DFT results

| crystal | space group | case | experimental value | method | volume [Å³/atom] |
|---|---|---|---|---|---|
| Ag₂TeS | Cmc2₁, #36 | - | - | mBEEF | 25.6 |
| CsNaSe | P-6m2 | - | CsNaSe (P4/nmm): volume 33.56 Å³/atom (diffraction) | HSE | 36.3 |
| Sc₂RuNi | P4/mmm, #123 | under an applied pressure of 20 GPa | - | r2SCAN+rVV10 | 14.1 |
| BaAsH | P2₁/m, #11 | - | - | GGA-PBEsol | 25.1 |
| Ga₄As₃Sb | P3m1, #156 | - | - | GFN1-xTB (tight binding) | 25.3 |
| HgZn₅Te₆ | C222, #21 | - | - | PET-MAD-S 1.6 (machine-learned potential) | 29.6 |
| HgZn3Se2Te2 | P3m1 | - | - | GGA-PBEsol | 26.6 |
| Ti6TaMoGe4 | C2/m | - | - | HSE12s | 15.6 |
| wurtzite AlAs | P63mc | - | AlAs (F-43m): volume 22.67 Å³/atom (diffraction) | PET-MAD-S 1.6 (machine-learned potential) | 22.9 |
| Na2ZnSnS4 | I-42m | - | - | HSE | 25.0 |
| Au₂GaAlO₄ | Pmma, #51 | - | - | GGA-PBEsol | 11.5 |
| MgTiIrAl | F4̄3m, #216 | - | - | PET-OMAD-S (machine-learned potential) | 15.0 |